Mg$_4$Pd$_3$Sb$_4$ [P-43m] by DFT-r2SCAN → net spin moment 0.00 μ_B/atom
ZnGe$_2$I$_6$ [Pm] by DFT-r2SCAN → net spin moment 0.00 μ_B/atom
copper monotelluride [P-3m1] by DFT-r2SCAN → ρ$_{calc}$ 6.42 g/cm3, decomposition energy ΔE$_d$ (compound minus competing phases) 10 meV/atom, crystal binding energy relative to isolated atoms 3.16 eV atom⁻¹, electronic density of states at the Fermi level N(E$_F$) 0.47 per eV per atom; vs measured: CuTe (Pmmn): cohesive energy = 578 kJ/mol (heats of formation); CuTe (vulcanite, Pmmn): density = 7.1 g/cm³ (calculated from X-ray cell)
Sc$_4$CuAl$_7$ [R-3m] by DFT-r2SCAN → volume 17.5 Å³/atom
RbKLiAlAs$_2$ [Cmce] by HSE06+D3 → calculated direct gap E$_g$^dir 2.33 eV, bandgap calculated with spin–orbit coupling (SOC) 2.17 eV, ρ$_{calc}$ 3.61 g/cm3, decomposition energy ΔE$_d$ (compound minus competing phases) 8 meV/atom
Zn$_2$SnS$_4$ [I-4], Cu$_{\mathrm{Zn}}$ defect by the study of a defect (r2SCAN, along one configuration coordinate) → FWHM of the defect emission band at 300 K 0.27 eV, Huang-Rhys factor of the defect 7.8
Re3Co [R-3m], (10-11) surface by DFT-r2SCAN → surface energy γ 3.30 J m-2
MgCd$_3$Sb$_8$Si$_2$Br$_{16}$ [P3m1], H$_{\mathrm{i}}$ defect by r2SCAN+rVV10, against HSE06's band edges → donor CTL below the CB minimum 1.00 eV, acceptor transition level relative to the valence band maximum 0.41 eV, deepest defect energy level (above the VBM or below the CBM, whichever is closer) 0.41 eV, formation energy of H_i⁺ at the VBM 1.32 eV
Ba$_2$MgZnAs$_2$F$_2$ [P-4m2] by G0W0 with spin-orbit coupling → calculated E$_{gap}$ 2.34 eV
CuAl$_2$Cr$_3$S$_8$ [R3m] by DFT-HSE06 → calculated E$_{gap}$ 2.08 eV
Ni$_{12}$Ge$_{12}$H [Amm2], no spin by DFT-r2SCAN → ρ$_{calc}$ 7.84 g/cm3, crystal binding energy relative to isolated atoms 4.38 eV atom⁻¹, electronic density of states at the Fermi level N(E$_F$) 0.434 per eV per atom
BaIr3O6 [Cmcm] by DFT-r2SCAN → ρ$_{calc}$ 8.81 g/cm3, decomposition energy ΔE$_d$ (compound minus competing phases) 110 meV/atom, crystal binding energy relative to isolated atoms 5.28 eV atom⁻¹, electronic density of states at the Fermi level N(E$_F$) 0.35 per eV per atom
La$_2$B$_8$O$_{15}$ [P2/c] by DFT-r2SCAN → ρ$_{calc}$ 4.62 g/cm3, decomposition energy ΔE$_d$ (compound minus competing phases) 10 meV/atom, crystal binding energy relative to isolated atoms 6.90 eV atom⁻¹
ScRu$_3$Be$_2$Al$_6$ [P6/mmm] by DFT-PBEsol → formation enthalpy -0.48 eV atom⁻¹
NaSc2Nb4Co [P4/nmm, No. 129] by DFT-r2SCAN → maximum local magnetic moment 1.42 Bohr magnetons, μ_0M_s 0.00 T, abs(P(E$_F$)) 0.00 %, energy change from FM to the most stable non-FM ordering -7 meV per magnetic atom
YBi(BO$_3$)$_2$ [R-3] by DFT-HSE06 → calculated E$_{gap}$ 5.16 eV
Eu$_2$Si [Pnma] by DFT-r2SCAN → volume 28.9 Å³/atom; vs measured: volume = 30.87 Å³/atom (diffraction)
Pd$_2$Ta$_5$Mo$_2$N$_6$(0001) slab [R3m] by RPBE → H adsorption energy (RPBE) -0.19 eV, energy of adsorption of CO (GGA-RPBE) -0.97 eV, relative adsorption energy E$_{ad}$(H) − E$_{ad}$(CO) at the RPBE level 0.77 eV
Mg$_2$TeS [P-4m2] by DFT-HSE06 → volume 27.8 Å³/atom
GaAlTe$_3$ [Cm] by DFT-HSE06 → formation enthalpy -0.49 eV atom⁻¹
MgCrN$_2$ [R-3m], neutral V$_{\mathrm{N}}$ defect, N-rich by DFT-r2SCAN → E$_{form}$ 0.69 eV
SnVO$_2$(0001) slab [R-3m] by DFT-r2SCAN → adsorption energy of the undissociated H$_2$O molecule with the r²SCAN meta-GGA -0.56 eV
Pt$_6$PbSn [Fm-3m] by DFT-r2SCAN → ρ$_{calc}$ 18.57 g/cm3, crystal binding energy relative to isolated atoms 5.27 eV atom⁻¹, electronic density of states at the Fermi level N(E$_F$) 0.30 per eV per atom
NaAu$_5$ [P6/mmm] by DFT-r2SCAN → volume 20.5 Å³/atom